First-principles data

| Formula | Space group | Method | Remark | Result | measured |
|---|---|---|---|---|---|
| barium tin oxide | No. 63 | PET-OMAD-S (machine-learned potential) | without LO-TO splitting | highest Γ-point phonon frequency 612 cm⁻¹ | BaSnO3 (cubic perovskite, Pm-3m): highest zone-centre phonon 723 cm⁻¹ (single crystal, LO3 mode, flux-grown, far-IR spectroscopy) |
| CsLiZnSe2 | No. 119 | PBEsol | - | elastic stiffness c13 17.34 GPa; elastic stiffness c33 42.90 GPa; elastic stiffness c44 18.55 GPa; Hill-averaged Poisson ratio 0.226; polycrystalline longitudinal sound velocity 3.372 km s⁻¹; speed of sound (shear waves, polycrystal) 2.007 km s⁻¹ | - |
| RbSnSb | No. 160 | PBEsol | doubtful: the gap is so narrow that the bands may be inverted | conduction-band effective mass 0.07 m0 | - |
| ZrMo5 | P4/mmm | r2SCAN | - | incompressibility 222 GPa | - |
| MgAu2SiSe4 | No. 31 | r2SCAN | - | volumetric mass density 6.303 g/cm3; mean distance to the closest neighbouring atom 2.367 Å; a 8.023 Å; b 7.532 Å; lattice parameter c 6.647 Å; mean distance between the gold site and the 4 closest atoms 2.682 Å | - |
| CaAg3Au2 | No. 44 | HISS+SOC | - | computed bandgap energy 0.0 eV | - |
| Hf2PtH2 | No. 139 | HSE06 | - | computed bandgap energy 0.0 eV | - |
| Ti4CN2O | No. 10 | HSE06 | - | density of states N(E) averaged over approximately E_F ± 0.2 eV 0.304 states/eV per atom | - |
| SrNbNO2 | No. 46 | PBEsol | - | computed min. direct gap 0.630 eV | SrNbNO2 (alloy, I4/mcm): band gap 1.9 eV (optical absorption edge) |
| K2CaCd2Te4 | No. 12 | PBEsol | - | computed bandgap energy 1.2 eV | - |
| NbW2CN2 | No. 8 | HSE06 | - | formation energy per atom -0.6 eV atom⁻¹ | - |
| LuScIn2N4 | No. 65 | PBEsol | doubtful: the gap is so narrow that the bands may be inverted | hole effective mass (harmonic mean over directions) 0.484 m0 | - |